Calculated properties

- WGeSi (I4mm), (110) surface, 4.6 Å film: PBEsol density of states within about 0.2 eV of the Fermi energy 0.890 states/eV per atom
- ordered In0.5Ga0.5Se (R3m), free-standing 2D crystal, 1L nanosheet: r2SCAN (remark: doubtful: it includes the strain energy of another functional's geometry) energy of cleavage 0.03 J m⁻²
- intermetallic SrIn2 (P63/mmc): PBEsol cell volume per atom 28.7 Å^3/atom
- CuBiS2 (copper bismuth sulfide) (Pnma), (010) slab, 3.9 Å slab: PET-OMat-S (machine-learned potential) surface energy σ 0.18 J m⁻²
- Ta2GaC MAX phase: PBEsol lattice constant a 3.096 Å, unit-cell parameter c 13.53 Å, density 13.12 g/cm^3, average distance from each atom to its closest neighbor 2.326 Å, separation of the closest pair of atoms 2.168 Å; vs measured: a = 3.104, c = 13.57 Å (cell quoted from ICSD 617926), density = 13.01 g/cm³ (X-ray diffraction)
- TaC (tantalum carbide) (P63mc), phosphorus substituting for carbon (P_{C}) (site 1 of 2), 1/16 substitution: r2SCAN (remark: doubtful) energy of substitution 1.01 eV
- MoP (molybdenum phosphide) (P63/mmc): r2SCAN density of states within about 0.2 eV of the Fermi energy 0.399 states/eV per atom
- intermetallic RuNiAl3 (I4mm): PBE density of states within about 0.2 eV of the Fermi energy 0.322 states/eV per atom
- TaN (tantalum nitride) (P-6m2), neutral vacant nitrogen site (Va_{N}), -2.4% biaxial (0001) strain, 36-atom supercell, N-rich conditions: PBE (remark: doubtful: it includes the strain energy of another functional's geometry) E_form 4.85 eV
- MgSiTe3 (R3m), aluminum substituting for silicon (Al_{Si}), 1/7 substitution: PET-OMat-S (machine-learned potential) (remark: doubtful: it includes the strain energy of another functional's geometry) energy of substitution -1.06 eV
- (010) alpha-SnS surface, 10.1 Å slab: PBE surface energy σ 0.37 J m⁻²
- Ba3TaTi2O9 (barium tantalum titanium oxide) (P-3m1), nitrogen substituting for oxygen (N_{O}) (next to 2 Ti), 1/18 substitution: r2SCAN (remark: doubtful) density of states within about 0.4 eV of the Fermi energy 0.143 states/eV per atom
- Cd3ZnS2Se2 (P3m1), neutral sulfur-on-selenium antisite (S_{Se}) (next to 3 Cd and 1 Zn), supercell size: 32 atoms: PBE average outward relaxation of the first-neighbor shell around the defect -0.083 Å, maximum change in position of a host atom 0.113 Å
- MnTe (manganese telluride) (P63/mmc): LDA lattice constant a 4.039 Å, unit-cell parameter c 5.191 Å
- HfZrSe4 (P21/m), P substituting for Se (next to 2 Hf and 1 Zr), 12.5% P: PBE+D3(BJ) lattice constant a 8.783 Å, unit cell dimension b 3.690 Å, unit-cell parameter c 8.715 Å, average distance from the dopant site to its 3 nearest neighbors 2.562 Å, volume change per atom -3.459 %
- (001) rock-salt PbTe surface, 12.9 Å slab: PBEsol conduction band minimum below the vacuum level 3.60 eV; vs measured: PbTe (Fm-3m): electron affinity = 4.6 eV (photoemission)
- HgMgSeTe (R3m), (11-20) surface, 6.7 Å film: PBE+D3(BJ) valence band maximum below the vacuum level 5.23 eV
- (0001) 4H-Ag surface, 16.5 Å slab: LDA density of states within about 0.2 eV of the Fermi energy 0.289 states/eV per atom
- ZrSiC2 (P63mc), (10-10) surface, 14.2 Å film: r2SCAN calculated E_gap 0.25 eV
- HfZrTi2N4 (hafnium zirconium titanium nitride) (I-4m2): r2SCAN density of states within about 0.4 eV of the Fermi energy 0.398 states/eV per atom
- (110) intermetallic MgLu2Ga surface (Fm-3m), 5.0 Å slab: SevenNet-0 (machine-learned potential) surface energy σ 0.77 J m⁻²
- (001) rock-salt HfC surface, 7.0 Å slab: PBE average distance from each atom to its closest neighbor 2.270 Å, height difference between the highest and lowest nuclei in the film 4.613 Å, separation of the closest pair of atoms 2.233 Å
- NbMoAs2 (niobium molybdenum arsenide) (P-3m1), germanium substituting for arsenic (Ge_{As}) (site 2 of 2), 1/16 substitution: PBEsol density of states within about 0.4 eV of the Fermi energy 0.462 states/eV per atom
- MgZn3S2Se2 (Amm2), neutral S vacancy, 32-atom cell, from the pure elements: AM05 (remark: doubtful: it includes the strain energy of another functional's geometry) E_form 4.01 eV